DFT results

According to rev-vdW-DF2, a (11$\bar{2}$0)-oriented KYF$_4$ surface in R$\bar{3}$m (4.0 Å film) has an electron affinity of 1.8 eV.
According to MS2, a sheet of As2Sb2Br3Cl3I6 (remark: doubtful) has an electron affinity of 3.8 eV.
According to HSE06@PBE, a sheet of WSSe in P-3m1 (4 layers) has an electron affinity of 3.3 eV.
At the HSE06@PBE level, a two-dimensional crystal of WO$_2$ in R3m (1 layer) (remark: doubtful: the step to a band edge, which was taken from another method's bands, may not hold here) shows an electron affinity of 4.5 eV.
At the HSE06 level, a (11$\bar{2}$0)-oriented ordered GaP$_{0.2}$As$_{0.8}$ surface in R3m (8.1 Å film) shows an electron affinity of 3.7 eV.
According to r2SCAN+rVV10, a (11$\bar{2}$0)-oriented Ga$_2$S$_3$ surface in R$\bar{3}$ (9.3 Å film) (remark: doubtful: the cells may differ in a second way, such as a distortion that only some of them made, so their differences needn't come from the stated change) has an electron affinity of 5.1 eV.
According to PBEsol, the (11-20) surface of wurtzite ZnSe in P63mc (8.1 Å film) has an electron affinity of 3.6 eV. When ZnSe (F-43m) is measured, the electron affinity is 3.9 eV.
At the PBEsol level, a (010)-oriented surface of mohite (Cu$_2$SnS$_3$) (17.1 Å film) shows an electron affinity of 4.9 eV.
According to SCAN, the (110) surface of zinc-blende CuCl in F-43m (11.5 Å film) (remark: doubtful: the cells may differ in a second way, such as a distortion that only some of them made, so their differences needn't come from the stated change) has an electron affinity of 3.8 eV.
According to HSE06@PBE, a two-dimensional crystal of α-GeSe (4 layers) has an electron affinity of 3.5 eV. In experiments on GeSe (Pnma), the electron affinity is 4.27 eV (ionisation energy less the band gap).
According to PBEsol, a (100)-oriented AgInSe$_2$ surface in P4/nmm (7.9 Å film) has an electron affinity of 4.5 eV.
According to r²SCAN, a two-dimensional crystal of SnBiSbTe$_4$ in R3m (2 layers) (remark: doubtful) has an electron affinity of 4.3 eV.
According to PBEsol, a (010)-oriented orthorhombic ZnCl$_2$ surface (7.8 Å film) has an electron affinity of 3.8 eV.
According to LDA, the (001) surface of LaNbO4 in I41/a (5.9 Å film) has an electron affinity of 3.1 eV.
According to PBEsol, a neutral titanium monovacancy (4-fold site) in a sheet of Ti$_2$N$_2$FBr (24-atom cell) (remark: doubtful) has an electron affinity of 7.3 eV.
At the r²SCAN level, the (11-20) surface of KAsF6 in R-3 (7.4 Å film) shows an electron affinity of 3.6 eV.
At the WC level, a (110)-oriented β-CsCl surface (7.5 Å film) shows an electron affinity of 0.6 eV.
At the HSE06@PBE level, a (110)-oriented LiF surface (21.3 Å film) shows an electron affinity of 0.9 eV. Experiment gives LiF (Fm-3m) an electron affinity of 1 eV (nanostructure, 15 nm nanocrystalline film on Si(001), not epitaxial, (e).
At the rev-vdW-DF2 level, a two-dimensional crystal of GeSb$_2$STe$_3$ in R3m (1 layer) (remark: doubtful) shows an electron affinity of 4.4 eV.
According to PBEsol, a (110)-oriented YbH$_2$ surface in Pnma (7.4 Å film) (remark: 4f levels left out) has an electron affinity of 2.0 eV.
According to PBEsol, a (110)-oriented MgO surface (13.4 Å film) has an electron affinity of 2.5 eV. Experiment gives MgO (Fm-3m) an electron affinity of 1.2 eV.
According to PBE+D3(BJ), a two-dimensional crystal of ordered Hf$_{0.5}$Zr$_{0.5}$Se$_2$ in C2/m (2 layers) has an electron affinity of 5.2 eV.
At the r2SCAN+rVV10 level, a two-dimensional crystal of 1T-PtSSe (2 layers) (remark: doubtful) shows an electron affinity of 4.4 eV.
At the r²SCAN level, a (0001)-oriented trigonal Te surface (5.9 Å film) shows an electron affinity of 5.5 eV. As measured, Te (hexagonal, P3121) has an electron affinity of 4.44 eV.